Hf3Ni3Sb4 (I-43d): theory against experiment

Lattice constant a: calculated: PBE 9.082 Å | lab: 9.016 Å (Guinier powder X-ray diffraction)
Lattice thermal conductivity at 300 K: calculated: Boltzmann equation in r2SCAN 2.72 W/(m K); Boltzmann equation in the hybrid HSE06 3.3 W/(m K); Boltzmann equation in the hybrid HSE06, by the Boltzmann equation in HSE06 3.13 W/(m K) | lab: 2.7 W/(m K) (thermal conductivity, polycrystal, 295 K, measured total thermal conductivity)